Computed values

crystal  symmetry  method  volume [Å³/atom]  measured
ZnMnGeO4  Pnma  r2SCAN+U  11.8  -
orthorhombic Na3Ba2Cu2  No. 65  rev-vdW-DF2  34.4  -
monoclinic Bi4As3Se  No. 6  r2SCAN+rVV10  27.7  -
monoclinic Lu4B3C4  No. 12  r2SCAN  12.5  -
A-site-ordered perovskite NdCu3Fe4O12  -  r2SCAN  9.8  volume 10.06 Å³/atom (100 K, diffraction)
cubic Ti3PbC  No. 221  LDA  14.7  -
Ta2Nb3Mo2  I4mm  r2SCAN  17.2  -
orthorhombic Ho2PoS2  No. 71  HSE06  30.6  -
cubic NiP2  Pa-3  r2SCAN  13.4  NiP2 (C2/c): volume 14.50 Å³/atom (diffraction)
rhombohedral gallium germanium telluride  No. 166  HSE06+D3  26.5  -
monoclinic rubidium dititanate  No. 12  HSE06  16.7  -
monoclinic sodium metathioantimonite  No. 15  HSE06+D3  22.3  NaSbS2 (P-1): volume 23.95 Å³/atom (diffraction)
monoclinic RuIr2Te6  No. 12  HSE06  23.4  -
cubic RbIr4Sb12  No. 204  r2SCAN  24.6  -
tetragonal ordered ZnSn0.5Si0.5P2  No. 82  r2SCAN  20.7  -
Zr3InH2  P4/mmm  r2SCAN  15.4  -